* ordered Zr0.5Ti0.5Si (space group Pmn21): DFT-PBE unit cell dimension a 3.728 Å, unit-cell parameter b 6.770 Å, c-axis length 5.182 Å, calculated density 4.958 g/cc, average nearest-neighbor distance 2.546 Å, minimum distance from Si to its nearest neighbors 2.445 Å
* hexagonal WO3 (space group P6/mmm), at p = 8 GPa: DFT-PBE calculated Eg 0.68 eV; vs lab value: WO3 (P6/mmm): band gap = 2.81 eV (nanostructure, UV-vis diffuse reflectance)
* BiMn2SrO6 (space group I4mm), spins antiparallel between neighbouring (101) planes: DFT (r2SCAN) (remark: doubtful: it includes the strain energy of another functional's geometry) energy relative to the FM-initialized state 207.0 meV per Mn atom
* Mg2AgOH3 (space group P4/mmm): DFT-PBEsol unit cell dimension a 4.025 Å, c-axis length 4.844 Å, calculated density 3.714 g/cc, average nearest-neighbor distance 2.012 Å
* wurtzite MgO (space group P63mc), +3% biaxial strain in the (11-20) plane: DFT (LDA) hole effective mass mh* harmonically averaged over directions 1.011 m₀
* LuSi2TaO8 (space group I-4), (001) plane strained biaxially by +1.2%: MACE-MPA-0+D3(BJ) (machine-learned potential) elastic strain energy 3.966 meV/atom, average in-plane stress (tensile positive) 5.346 GPa
* ordered BaZr0.5Ti0.5O3 (space group P4mm), initial space group P4mm: DFT-PBE static εr 70.7
* Si3GeSn2 (space group Imm2): DFT-PBE (remark: doubtful) DOS near EF (about ±0.2 eV) 0.091 states/eV per atom
* PdLaRbO3 (space group Imm2): DFT-PBEsol electron band mass 0.48 m₀
* TiGeSiO6 (space group P2), -3.6% uniaxial strain along [001]: PBE0 calculated smallest direct gap 6.802 eV
* cubic perovskite AlBiO3 (space group Pm-3m): DFT-PBEsol cell volume per atom 10.6 Å3/atom
* zinc-blende SiGe (space group F-43m), +0.8% biaxial strain in the (001) plane: DFT-PBEsol calculated Eg 0.33 eV; vs lab value: Si0.5Ge0.5 (alloy, amorphous): optical gap = 1.45 eV (film, hydrogenated a-Si,Ge:H, about 50 at.% Ge, glow discharge, Tauc plot)
* alpha-quartz SiO2, ε_biax = +3% in the (0001) plane, all other strains zero: hybrid DFT (HSE06) calculated smallest direct gap 7.527 eV; vs lab value: unstrained SiO2 (P42/mnm): optical gap = 8.75 eV (single crystal, 290 K, optical absorption threshold)
* PtMg2 (space group P6222): DFT-PBE DOS near EF (about ±0.4 eV) 0.351 states/eV per atom
* ordered Mg0.375Cd0.5Hg0.125Se (space group Pm), (010) plane strained biaxially by +1%: B3LYP calculated Eg 2.16 eV
* SnSSe (space group P-3m1): DFT (LDA) (remark: doubtful: it includes the strain energy of another functional's geometry) formation energy -0.42 eV/atom